Simulation summary

Pd4GaSi (space group Pnma) | r2SCAN | density 9.94 g/cm³ | energy above competing phases -4 meV/atom | cohesive energy 4.65 eV/atom | states at Fermi level 0.31 per eV per atom
Pr3CdN (space group Pm-3m) | r2SCAN | shear modulus 46 GPa | Young's modulus 115 GPa
Na2Mg5InSn2 (space group I4/mmm) | r2SCAN | volume 25.8 Å³ per atom
ZnTe (space group P6422) | r2SCAN+rVV10 | net moment 0.00 μB per atom
chalcopyrite CuBS2 | HSE06 | computed band gap 2.77 eV [experiment: optical gap 3.61 eV (at an unstated temperature, by diffuse reflectance, on a powder)]
AgZn2GaS4 (space group I-42m) | HSE06 | computed least direct gap 2.77 eV
alpha-strontium metasilicate (space group C2/c) | r2SCAN, of the electrons alone, at long wavelengths | birefringence 0.036 | refractive index 1.623 [experiment: refractive index 1.637 (at 589 nm, along c)]
ThGeO4 (space group I41/a), (112) surface | r2SCAN | surface energy 1.20 J/m²